Calculated properties

Task: estimate the r2SCAN+rVV10 result for PbCdTe2 in P3m1.
Answer: directionally averaged hole effective mass (harmonic mean) 0.511 m₀

Task: estimate the DFT-PBEsol result for TiTaNbC₃ in P3̄m1 (ordering with P3̄m1 symmetry, 0% of pairs unlike).
Answer: enthalpy of formation -0.76 eV atom⁻¹

Q: What does SevenNet-0 (machine-learned potential) give for ordered Mg₀.₃₇₅Cd₀.₅Hg₀.₁₂₅Se in Pm (+1% equibiaxial strain in (010))?
A: The mean atomic volume is 29.2 A^3/atom.

Task: estimate the DFT-r2SCAN result for ordered SrHf₀.₅Zr₀.₅O₃ in Pmm2 (under an applied pressure of 3 GPa) (remark: doubtful: this method may have relaxed the cell to another structure than the given one).
Answer: directionally averaged hole effective mass (harmonic mean) 1.250 m₀

Task: estimate the PBE+D3(BJ) result for t-elemental selenium (-1% equibiaxial strain in (112̄0)) (remark: without LO-TO splitting).
Answer: ω_max(Γ) 206 cm⁻¹
Experimentally, unstrained Se (trigonal, P3121) has a highest zone-centre phonon of 237 cm⁻¹ (A1 Raman).

Q: What does PBE0@PBE give for Ba₂BiNbO₆ in Pmm2?
A: The computed minimum direct energy gap is 4.077 eV.
Experiment gives Ba2BiNbO6 (double perovskite, R-3) a smallest direct gap of 3.24 eV (film, UV-vis transmission and reflection).

Q: What does SevenNet-0+D3(BJ) (machine-learned potential) give for BaAl2SnO6 in R32?
A: The mean atomic volume is 11.2 A^3/atom.

Task: estimate the DFT-PBE result for ordered Mg₀.₂₅Cd₀.₂₅Zn₀.₅O in P3m1 (ordering with P3m1 symmetry, 30% of pairs unlike).
Answer: mean atomic volume 13.4 A^3/atom

Task: estimate the MACE-MPA-0 (machine-learned potential) result for Ti₃Ta₃Al₂C₄ in P3̄m1 (+1.6% equibiaxial strain in (112̄0)).
Answer: mean atomic volume 13.2 A^3/atom

Task: estimate the DFT-PBE result for Pt₂ZnAg in P4/mmm (-2% equibiaxial strain in (001)).
Answer: computed energy gap 0.00 eV

Task: estimate the DFT-PBE result for Cu2InAlO4 in P2/m.
Answer: a-axis lattice constant 5.475 Å, b 3.103 Å, lattice parameter c 6.043 Å, ρ 5.665 g cm⁻³, mean NN distance 1.910 Å and angle β between the conventional lattice vectors a and c 108.1 degrees

Q: What does DFT-r2SCAN give for indium monoantimonide (InSb) in P4/nmm (remark: doubtful)?
A: The density of states within about 0.2 eV of the Fermi energy is 0.456 states/eV per atom and the avg. Fermi velocity v_F is 8.326 10⁵ m/s.

Q: What does DFT-PBEsol give for PbCa₃O₄ in C2/m (remark: doubtful)?
A: The directionally averaged hole effective mass (harmonic mean) is 4.746 m₀.

Task: estimate the DFT-PBEsol result for SbTiO₃ in R3m.
Answer: density of states within about 0.2 eV of the Fermi energy 0.598 states/eV per atom, spin polarization around the Fermi energy 69.18 % and highest spin magnetic moment among all atomic sites 0.676 μB

Task: estimate the DFT-r2SCAN result for MgCd₄ZnS₆ in P3m1.
Answer: mean atomic volume 24.0 A^3/atom

Q: What does DFT-PBEsol give for titanium orthosilicate (TiSiO₄) in C2/m (-1.5% [010] uniaxial strain)?
A: The computed minimum direct energy gap is 2.739 eV.

Q: What does mBJ give for GeZr2TiO8 in Pmm2 (on the lattice of HfZr2TiO8) (remark: doubtful)?
A: The directionally averaged hole effective mass (harmonic mean) is 2.232 m₀.

Q: What does PBE+D3(BJ) give for SnSSe in P3m1 (-1.2% [11̄00] uniaxial strain)?
A: The avg. transverse strain ε_T is 0.373 %.

Q: What does DFT-r2SCAN give for rutile niobium(IV) oxide?
A: The density of states within about 0.2 eV of the Fermi energy is 0.468 states/eV per atom.

Q: What does DFT-PBEsol give for BaPbTi₂O₆ in P4mm?
A: The mean atomic volume is 12.5 A^3/atom.

Q: What does DFT-PBEsol give for CuAu-ordered In₀.₅Ga₀.₅Sb in P4̄m2 (ε = +2% along [110], all other strain components zero)?
A: The E_strain is 2.431 meV atom⁻¹ and the uniaxial stress σ (positive in tension) is 1.318 GPa.

Task: estimate the PET-OMat-S (machine-learned potential) result for niobium monoarsenide (NbAs) in I4₁md (-2% equibiaxial strain in (110)).
Answer: E_strain 17.65 meV atom⁻¹ and avg. in-plane stress (+ = tension) -8.196 GPa

Task: estimate the DFT-PBEsol result for InAlN2 in P3m1.
Answer: lowest zone-centre optic mode frequency (negative when imaginary) 142.8 cm⁻¹

Task: estimate the DFT (LDA) result for AlN in F-43m.
Answer: computed energy gap 3.24 eV
As measured, it has a band gap of 5.34 eV (zincblende).

Task: estimate the PBE+rVV10L result for WC-type niobium(III) nitride in P6̄m2.
Answer: mean atomic volume 11.1 A^3/atom
As measured, it has a volume of 10.44 Å³/atom (diffraction).

Q: What does PET-OMAD-S+D3(BJ) (machine-learned potential) give for Al₃PAs₂ in P3m1?
A: The enthalpy of formation is -0.40 eV atom⁻¹.

Q: What does DFT-PBE give for tritin tetranitride (Sn₃N₄) in I4̄3d?
A: The ν_H is 0.282 and the Vickers hardness predicted by an empirical model is 5.358 GPa.
When Sn3N4 (Fd-3m) is measured, the Vickers hardness is 11 GPa (load 1 N).

Task: estimate the PBE+D3 result for InAl11 in Amm2.
Answer: density of states within about 0.4 eV of the Fermi energy 0.398 states/eV per atom

Task: estimate the PW91 result for SrAu5 in P6/mmm (-1.5% uniaxial strain along [0001]).
Answer: density of states within about 0.2 eV of the Fermi energy 0.385 states/eV per atom

Task: estimate the GFN1-xTB (tight binding) result for SnC₇ in P4̄3m (fixed GeC₇ cell).
Answer: directionally averaged hole effective mass (harmonic mean) 0.572 m₀

Task: estimate the DFT-r2SCAN result for ordered W₀.₅Mo₀.₅P₁.₅Sb₀.₅ in Cm.
Answer: density of states within about 0.2 eV of the Fermi energy 0.160 states/eV per atom

Task: estimate the optB88-vdW result for ordered Sc₀.₅In₀.₅N in P4/mmm (+1.5% [001] uniaxial strain).
Answer: mean atomic volume 12.5 A^3/atom